Simulation summary

DFT-LDA gives MoSeS (C2/m) (-2% biaxial strain in the (100) plane) a calculated E$_{g}$ of 0.8 eV. In experiments on MoSeS (P3m1), the band gap is 1.96 eV (film, 1 layer, 13 K, scanning tunnelling spectroscopy).

HSE06@PBE gives wurtzite GaAs (-1.6% axial strain in the [1$\bar{1}$00] direction) a calculated E$_{g}$ of 1.1 eV. Experimentally, unstrained GaAs (phase not stated) has a band gap of 1.42 eV (298 K, direct, intrinsic).

AM05 predicts that GaBiO$_{2}$Te (I4mm) has a calculated E$_{g}$ of 0.0 eV.

HSE06@PBE predicts that Janus SnSSe (P3m1) has a calculated E$_{g}$ of 1.4 eV. Experiment gives SnSSe (alloy, P-3m1) a band gap of 1.59 eV (nanostructure, diffuse reflectance).

GGA-PBEsol predicts that ordered Cd$_{0.5}$Hg$_{0.5}$S$_{0.5}$Se$_{0.5}$ (P3m1) (-0.8% axial strain in the [0001] direction) has a calculated E$_{g}$ of 0.0 eV.

WC predicts that Pb3S2Se (P-3m1) has a calculated E$_{g}$ of 0.2 eV.

DFT-LDA predicts that MoFeGa2Ge2 (P-4m2) (+0.8% uniaxial strain along [100]) has a calculated E$_{g}$ of 0.0 eV.

HSE predicts that a sheet of SnI2 has a calculated E$_{g}$ of 2.7 eV.

WC predicts that NiHfSi$_{2}$ (Pmn2$_{1}$) (+1.5% (001) biaxial strain) has a calculated E$_{g}$ of 0.0 eV.

GGA-PBEsol predicts that ordered SnS$_{0.25}$Se$_{0.5}$Te$_{0.25}$ (Pmmm) (+6.75% shear deformation between [001] and [010]) has a calculated E$_{g}$ of 0.0 eV.

HSE predicts that HfCdO$_{3}$ (Cm) has a calculated E$_{g}$ of 3.6 eV.

HSE06@PBE gives cubic PbCsBr$_{3}$ (Pm$\bar{3}$m) (-1.5% (111) biaxial strain) a calculated E$_{g}$ of 1.9 eV.

GGA-PBE predicts that Pd$_{4}$Y$_{3}$ (R$\bar{3}$) has a calculated E$_{g}$ of 0.0 eV.

HSE gives ordered Hg$_{0.5}$Zn$_{0.5}$Se (P3m1) a calculated E$_{g}$ of 0.7 eV.

DFT-LDA gives MoCrN$_{2}$ (P$\bar{3}$m1) (+0.5% (10$\bar{1}$0) biaxial strain) (remark: doubtful) a calculated E$_{g}$ of 0.0 eV.

GGA-PBEsol predicts that ZnCu$_{2}$Ni (P4/mmm) has a calculated E$_{g}$ of 0.0 eV.